| Formula | Space group | System | Theory | Result | lab value |
|---|---|---|---|---|---|
| ordered In0.5GaAl0.5O3 | R-3 | (0001) plane strained biaxially by +1.5%, remaining dimensions unchanged | r2SCAN+D3(BJ)-ATM | energy relative to the unstrained cell 8.093 meV/atom; mean in-plane stress, positive in tension 8.024 GPa | - |
| C2SiTi | P-4m2 | -1.5% axial strain in the [110] direction | LDA | volume 11.4 Å³ per atom | - |
| ordered In0.5Ga0.5Bi | I-42d | - | r2SCAN+SOC | density of states within about 0.2 eV of the Fermi level 0.095 states/eV per atom | - |
| hcp cobalt | P6_3/mmc | - | TASK | density of states within about 0.4 eV of the Fermi level 0.768 states/eV per atom; spin polarisation near the Fermi level -70.90 %; largest spin moment on one atom 1.775 μB | ordered moment 1.71 μB (powder, for Co) |